## monoclinic NaOH, (010) surface, 8.4 Å film
HSE06@PBE results
calculated direct band gap: 4.323 eV

## CsTlClI (P4mm, no. 99), (110) surface, 6.8 Å film
DFT-PBEsol results
calculated direct band gap: 3.276 eV

## PbSnSSe (R3m, no. 160)
DFT-r2SCAN results
calculated direct band gap: 0.251 eV

## ZrPtSi (F-43m)
HSE06@PBE results
calculated direct band gap: 2.421 eV

## scheelite-type RbTcO4, (001) surface, 13.1 Å film
DFT-HSE06 results
calculated direct band gap: 4.902 eV

## Ga3PAs2 (Pmn21), (100) surface, 5.9 Å film
WC results
calculated direct band gap: 0.776 eV

## orthorhombic tridymite (SiO2) (C222_1, no. 20)
PBE+D3(BJ) results
calculated direct band gap: 5.462 eV
experimental value: SiO2 (P42/mnm): optical gap 8.75 eV (single crystal, 290 K, optical absorption threshold)

## BiTeCl (P6_3mc, no. 186), isolated sheet, 3 layers
HSEsol results
calculated direct band gap: 0.874 eV
experimental value: BiTeCl (P63mc): band gap 0.77 eV (an absorption edge that doping may raise slightly, at 5 K, by infrared transmission, on thin flakes)

## zinc-blende CdSe
HSE06@PBE results
calculated direct band gap: 1.315 eV
experimental value: band gap 1.7 eV (zincblende, 300 K)

## cubic ZnSe, (110) surface, 11.8 Å film
DFT-HSE06 results
calculated direct band gap: 3.015 eV
experimental value: bulk ZnSe (zincblende, F-43m): band gap 2.82 eV (0 K)

## zinc-blende GaN, (110) surface, 8.0 Å film
PBE0@PBE results
calculated direct band gap: 3.333 eV
experimental value: bulk GaN (F-43m): band gap 3.28 eV

## ordered Ga0.5Al0.5N, slab model of the (110) surface, about 8 Å thick ({100} on the underlying cubic axes)
DFT-HSE06 results
calculated direct band gap: 2.986 eV

## LaSi2NbO8 (I-4m2, no. 119), (100) surface, 3.4 Å film
DFT-PBEsol results
calculated direct band gap: 1.383 eV

## Pb3SnI8 (P2/m), sheet, 2 layers
PBE0@PBE results
remark: doubtful: the step to a band edge, which was taken from another method's bands, may not hold here
calculated direct band gap: 3.553 eV

## ordered Ge0.5Si0.5O2 (Cmmm, no. 65), (100) surface, 12.3 Å film
DFT (LDA) results
calculated direct band gap: 2.489 eV

## PbBr2 (Cmce), sheet, 1 layer
HSE06@PBE results
calculated direct band gap: 4.026 eV
experimental value: bulk PbBr2 (Pnma): band gap 4.1 eV (8 K, two-photon excitation spectroscopy)

## SrAl2Si2 (P-3m1, no. 164), (11-20) surface, 4.2 Å film
DFT-PBE results
calculated direct band gap: 0.903 eV

## In2GaAs2Sb (P3m1), (11-20) surface, 4.3 Å film
DFT-PBEsol results
calculated direct band gap: 1.540 eV

## ordered PbSe0.8Te0.2 (R-3m, no. 166)
DFT-PBEsol results
calculated direct band gap: 0.276 eV

## alpha-SnS (Pnma, no. 62), (010) surface, 8.1 Å film
DFT-r2SCAN results
calculated direct band gap: 1.377 eV
experimental value: bulk SnS (orthorhombic, Pnma): smallest direct gap 1.3 eV (bulk)

## scheelite-type ThGeO4, (001) surface, 8.6 Å film
DFT-HSE06 results
calculated direct band gap: 5.559 eV

## TiGeO4 (Cmmm, no. 65), (010) surface, 16.3 Å film
DFT-HSE06 results
calculated direct band gap: 2.569 eV

## RbSbF6 (R-3, no. 148), (11-20) surface, 7.7 Å film
DFT-PBEsol results
calculated direct band gap: 5.333 eV

## monoclinic ZnWO4, (001) surface, 5.0 Å film
HSE06@PBE results
calculated direct band gap: 5.719 eV